PET-OMat-S (machine-learned potential) gives La2Sb (I4/mmm) a volume of 32.9 Å³ per atom. Experimentally, it has a volume of 32.32 Å³/atom (diffraction). DFT-r2SCAN predicts that a gallium substitutional on boron (Ga_B) in hexagonal hafnium diboride (sublattice concentration 1/16) has a lattice constant a of 3.189 Å, a lattice constant c of 3.509 Å and a change in volume per atom of 4.505 %. PET-OMat-S (machine-learned potential) predicts that Al₄BiNi₈Sb₃ (Cm) has an energy of formation of -0.27 eV per atom. DFT-PBEsol gives Cu substituting for Ni in NiO (R-3m) (1 in 14) a net spin moment of the cell of 1 μB and a largest spin moment on one atom of 1.284 μB. DFT-PBE gives In2GaAl4PAs6 (Cm) a density of 4.263 g/cm³, a mean distance to the nearest neighbour of 2.478 Å, a lattice constant a of 13.64 Å, a lattice constant b of 4.120 Å, a lattice constant c of 12.37 Å and a β of the conventional cell of 95.88 °. DFT-PBE predicts that the (112̄0) face of Al₂Co₂Ga (P3m1) (6.0 Å thick film) has a density of states within about 0.2 eV of the Fermi level of 0.929 states/eV per atom. PET-OMAD-S+D3(BJ) (machine-learned potential) predicts that a two-dimensional (2D) nanosheet of 4H-tin disulfide (1 monolayer) has a cleavage energy of 0.49 J/m². DFT-PBEsol gives AlSSeTl (R3m) a lattice constant a of 3.653 Å and a lattice constant c of 22.59 Å.